How well do first-principles methods describe Cu(H2PO2)2 (Pbca)?

Volume. In the lab it is 10.69 Å³/atom (100 K, diffraction). Calculations give 10.27 Å³/atom with r2SCAN+rVV10.